First-principles data

At the GGA-PBEsol level, PtAu₂CoSi₄ [Pm, monoclinic] shows a density of 10.61 g/cm³, a mean distance to the nearest neighbour of 2.373 Å, a lattice constant a of 5.585 Å, a lattice constant b of 3.615 Å, a lattice constant c of 5.898 Å and a β of the conventional cell of 91.25 °. According to GGA-PBEsol, CaCd2 [P63/mmc] has a density of 6.081 g/cm³, a mean distance to the nearest neighbour of 3.064 Å, a lattice constant a of 5.982 Å, a lattice constant c of 9.336 Å and a mean distance from the Cd site to its 6 nearest neighbours of 2.960 Å. Experimentally, it has a = 5.98, c = 9.64 Å (MgZn2 type (C14)). According to GGA-PBE, SrVS₃ [P6₃/mmc, hexagonal] has a density of 3.713 g/cm³, a mean distance to the nearest neighbour of 2.552 Å, a lattice constant a of 6.550 Å, a lattice constant c of 5.651 Å and a mean distance from the Sr site to its 12 nearest neighbours of 3.334 Å. At the GGA-PBEsol level, CaLiSi [P4/nmm, tetragonal] shows a density of 1.935 g/cm³, a mean distance to the nearest neighbour of 2.830 Å, a lattice constant a of 4.081 Å and a mean distance from the Li site to its 4 nearest neighbours of 2.737 Å. According to GGA-PBEsol, RuCo₂TiSi₈ [P4/mmm, tetragonal] has a density of 4.899 g/cm³, a mean distance to the nearest neighbour of 2.337 Å, a lattice constant a of 5.012 Å, a lattice constant c of 6.633 Å and a mean distance from the Ti site to its 8 nearest neighbours of 2.578 Å. At the GGA-PBE level, Be₃HgO₄ [I4̄2m, tetragonal] shows a density of 6.572 g/cm³, a mean distance to the nearest neighbour of 1.766 Å, a lattice constant a of 4.283 Å, a lattice constant c of 8.034 Å and a mean distance from the Hg site to its 4 nearest neighbours of 2.171 Å. According to GGA-PBEsol, V₂InC [P6₃/mmc, hexagonal] has a density of 7.313 g/cm³, a mean distance to the nearest neighbour of 2.235 Å, a lattice constant a of 2.987 Å, a lattice constant c of 13.44 Å and a mean distance from the V site to its 3 nearest neighbours of 2.018 Å. At the PBE+D3(BJ) level, AlBNP [P6̄m2, hexagonal] shows a density of 2.449 g/cm³, a mean distance to the nearest neighbour of 1.822 Å, a lattice constant a of 3.157 Å, a lattice constant c of 6.503 Å and a mean distance from the P site to its 3 nearest neighbours of 1.822 Å. According to GGA-PBEsol, Sc₃B₅As₈ [Pm, monoclinic] has a density of 4.994 g/cm³, a mean distance to the nearest neighbour of 2.149 Å, a lattice constant a of 5.647 Å, a lattice constant b of 3.336 Å, a lattice constant c of 14.08 Å and a β of the conventional cell of 98.86 °. According to GGA-PBEsol, Mo2NbCN2 [Pm] has a density of 8.258 g/cm³, a mean distance to the nearest neighbour of 2.028 Å, a lattice constant a of 5.058 Å, a lattice constant b of 2.853 Å, a lattice constant c of 5.176 Å and a β of the conventional cell of 119.0 °. At the GGA-PBE level, InGaAl₂Se₆ [R3, rhombohedral] shows a density of 5.198 g/cm³, a mean distance to the nearest neighbour of 2.559 Å, a lattice constant a of 6.625 Å, a lattice constant c of 17.96 Å and a mean distance from the Se site to its first shell of neighbours of 2.628 Å. At the PBE+D3(BJ) level, ZrSe2 [P42/nmc] shows a density of 5.892 g/cm³, a mean distance to the nearest neighbour of 2.678 Å, a lattice constant a of 4.602 Å, a lattice constant c of 6.630 Å and a shortest distance from Zr to another atom of 2.678 Å. In the lab, ZrSe2 (P-3m1) shows a density of 5.47 g/cm³. According to r²SCAN, Ga₅PAs₃Sb [Cm, monoclinic] has a density of 5.166 g/cm³, a mean distance to the nearest neighbour of 2.438 Å, a lattice constant a of 13.39 Å, a lattice constant b of 4.046 Å, a lattice constant c of 9.901 Å and a β of the conventional cell of 119.5 °. According to GGA-PBEsol, wurtzite indium arsenide [P6₃mc, hexagonal] (remark: doubtful) has a density of 5.577 g/cm³. As measured, InAs (cubic, F-43m) has a density of 5.667 g/cm³ (300 K). At the GGA-PBE level, L12 Pt₃In shows a density of 17.51 g/cm³, a mean distance to the nearest neighbour of 2.863 Å, a lattice constant a of 4.049 Å and a mean distance from the Pt site to its 12 nearest neighbours of 2.863 Å. Experimentally, it has a density of 18.33 g/cm³ (yixunite, given as specific gravity) and a = 3.99 Å (Cu3Au type). According to rev-vdW-DF2, Ga₂B₂N₃P [Pmm2, orthorhombic] has a density of 3.569 g/cm³, a mean distance to the nearest neighbour of 1.710 Å, a lattice constant a of 3.055 Å, a lattice constant c of 5.339 Å and a mean distance from the Ga site to its 3 nearest neighbours of 1.772 Å. According to GGA-PBE, PbCdSSe [Pmm2, orthorhombic] has a density of 6.519 g/cm³, a mean distance to the nearest neighbour of 2.742 Å, a lattice constant a of 4.320 Å, a lattice constant b of 5.746 Å, a lattice constant c of 4.419 Å and a mean distance from the Cd site to its 2 nearest neighbours of 2.566 Å. According to GGA-PBE, ScBi₂TiO₆ [R3, rhombohedral] has a density of 7.591 g/cm³, a mean distance to the nearest neighbour of 2.089 Å, a lattice constant a of 5.806 Å, a lattice constant c of 13.64 Å and a mean distance from the Ti site to its 6 nearest neighbours of 2.052 Å. According to DFT-LDA, AgPbAlAs₂ [Pmmm, orthorhombic] has a density of 6.267 g/cm³, a mean distance to the nearest neighbour of 2.648 Å, a lattice constant a of 3.687 Å, a lattice constant b of 4.865 Å, a lattice constant c of 7.267 Å and a mean distance from the Ag site to its 4 nearest neighbours of 2.674 Å. At the GGA-PBE level, rutile germanium dioxide [P4₂/mnm, tetragonal] shows a density of 5.937 g/cm³, a mean distance to the nearest neighbour of 1.901 Å, a lattice constant a of 4.486 Å, a lattice constant c of 2.908 Å and a mean distance from the Ge site to its 6 nearest neighbours of 1.916 Å. Experimentally, it has a density of 6.239 g/cm³ (tetragonal, 298 K) and a = 4.396 Å (298 K, X-ray powder diffraction). At the GGA-PBE level, Sn₂CO₆ [C222, orthorhombic] shows a density of 3.806 g/cm³, a mean distance to the nearest neighbour of 1.639 Å, a lattice constant a of 5.462 Å, a lattice constant b of 9.121 Å, a lattice constant c of 6.051 Å and a mean distance from the Sn site to its 4 nearest neighbours of 1.944 Å. At the PBE+D3(BJ) level, lutetium oxyiodide (LuOI) [P4/nmm, tetragonal] shows a density of 7.963 g/cm³, a mean distance to the nearest neighbour of 2.556 Å, a lattice constant a of 3.825 Å, a lattice constant c of 9.060 Å and a mean distance from the Lu site to its 4 nearest neighbours of 2.184 Å. When it is measured, a = 3.85 Å. According to GGA-PBE, ordered Hf₀.₂₅Ti₀.₇₅N [P4/mmm, tetragonal] has a density of 7.663 g/cm³, a mean distance to the nearest neighbour of 2.102 Å, a lattice constant a of 3.077 Å, a lattice constant c of 8.654 Å and a mean distance from the Ti site to its 6 nearest neighbours of 2.168 Å. At the PBE+D3(BJ) level, MgCuO₂ [P4/mmm, tetragonal] shows a density of 4.966 g/cm³, a mean distance to the nearest neighbour of 1.997 Å, a lattice constant a of 3.756 Å, a lattice constant c of 2.840 Å and a mean distance from the Cu site to its 4 nearest neighbours of 1.878 Å. According to GGA-PBEsol, lead metastannate (PbSnO₃) [R3c, rhombohedral] has a density of 9.155 g/cm³, a mean distance to the nearest neighbour of 2.148 Å, a lattice constant a of 5.775 Å, a lattice constant c of 14.09 Å and a mean distance from the Pb site to its 6 nearest neighbours of 2.576 Å. In the lab, PbSnO3 (phase not stated) shows a density of 8.1 g/cm³. At the GGA-PBEsol level, cobalt monosilicide (CoSi) [P6₃/mmc, hexagonal] (wurtzite input cell) shows a density of 5.018 g/cm³, a mean distance to the nearest neighbour of 2.220 Å, a lattice constant a of 3.870 Å, a lattice constant c of 4.439 Å and a shortest distance from Co to another atom of 2.220 Å. Measurements on CoSi (P213) find a density of 6.57 g/cm³. According to GGA-PBE, LiGaO2 [P4/mmm] has a density of 5.223 g/cm³, a mean distance to the nearest neighbour of 1.922 Å, a lattice constant a of 2.998 Å, a lattice constant c of 3.845 Å and a shortest distance from Ga to another atom of 1.922 Å. Experimentally, LiGaO2 (orthorhombic, class 2mm, Pna21) has a density of 4.19 g/cm³. According to GGA-PBE, ordered CdS₀.₅Se₀.₅ [P3m1, trigonal] has a density of 5.037 g/cm³, a mean distance to the nearest neighbour of 2.597 Å, a lattice constant a of 4.275 Å, a lattice constant c of 20.98 Å and a mean distance from the Cd site to its 4 nearest neighbours of 2.621 Å. According to GGA-PBEsol, ScAl₂N₃ [Cmc2₁, orthorhombic] has a density of 3.386 g/cm³, a mean distance to the nearest neighbour of 1.926 Å, a lattice constant a of 9.853 Å, a lattice constant b of 5.670 Å, a lattice constant c of 4.949 Å and a mean distance from the Sc site to its 4 nearest neighbours of 2.106 Å. At the r²SCAN level, wurtzite CdSe [P63mc] shows a density of 5.479 g/cm³, a mean distance to the nearest neighbour of 2.659 Å, a lattice constant a of 4.347 Å, a lattice constant c of 7.090 Å and a mean distance from the Se site to its 4 nearest neighbours of 2.661 Å. Experiment gives it a density of 5.66 g/cm³ (cadmoselite, wurtzite type, X-ray density) and a = 6.05 Å. At the GGA-PBEsol level, aluminum antimonate (AlSbO₄) [P4̄2₁m, tetragonal] shows a density of 5.646 g/cm³, a mean distance to the nearest neighbour of 1.902 Å, a lattice constant a of 4.712 Å, a lattice constant c of 5.635 Å and a mean distance from the Sb site to its 6 nearest neighbours of 1.984 Å. According to PBE+D3(BJ), BiSb₃Se₆ [R3m, rhombohedral] has a density of 6.517 g/cm³, a mean distance to the nearest neighbour of 2.850 Å, a lattice constant a of 4.054 Å, a lattice constant c of 56.28 Å and a mean distance from the Se site to its first shell of neighbours of 2.909 Å.